First-principles data

Zn2GaO2N (Cmc21) / r²SCAN+rVV10 / atomic volume: 12 Å3/atom
SnIn₂ZnAs₄ (I-42m) / HSE06+D3 / theoretical band gap: 0.7 eV
YTh3 (C2/m) / DFT (r2SCAN) / atomic volume: 32 Å3/atom
CaMg2Sb2 (P-3m1) / r²SCANh / atomic volume: 28 Å3/atom [expt.: volume = 28.51 Å³/atom (diffraction)]
ordered Mg₀.₆Hg₀.₄Se (C2) / hybrid DFT (HSE06) / theoretical band gap: 2.0 eV
hafnium tritelluride (HfTe₃) (P2₁/m), (1 0 -2) face / DFT (LDA) / work function Φ: 5.0 eV
MoWB (1 0 0) (Fmmm) / the study of adsorption in HSE06 (starting from r²SCAN's structures) / HSE06 adsorption energy of H: -1.02 eV / HSE06 adsorption energy of N: -2.26 eV / E_ads(H) − E_ads(N) (HSE06): 1.24 eV
In₂GeTe (I-42d) / DFT (r2SCAN) / energy cost of the most favourable interchange of two atoms of different species: 0.53 eV